At the DFT (PBEsol) level, Al5Bi2AsSe3 (Pmm2) shows an average volume per atom of 27.9 Å³ per atom.
At the HISS level, orthorhombic Al2PtNb (Cmmm) shows an average volume per atom of 15.4 Å³ per atom.
At the MS-B86bl level, magnesium aluminum oxide spinel (-1.6% biaxial strain in the (111) plane) shows an average volume per atom of 9.4 Å³ per atom. As measured, unstrained MgAl2O4 (Fd-3m) has a volume of 9.45 Å³/atom (diffraction).
According to rev-vdW-DF2, CdI2-type silicon(IV) sulfide has an average volume per atom of 18.3 Å³ per atom. Experimentally, SiS2 (I-42d) has a volume of 21.34 Å³/atom (diffraction).
According to HSEsol, LuAu5 (F-43m) has an average volume per atom of 18.7 Å³ per atom.
At the DFT (r2SCAN) level, CdSe (Cmc21) shows an average volume per atom of 28.9 Å³ per atom. When CdSe (P63mc) is measured, the volume is 28.05 Å³/atom (diffraction).
At the AM05 level, tetragonal MoCs2OBr5 (I4mm) shows an average volume per atom of 34.5 Å³ per atom.
According to DFT (r2SCAN), hexagonal BiMgLi (P6_3mc) has an average volume per atom of 25.8 Å³ per atom.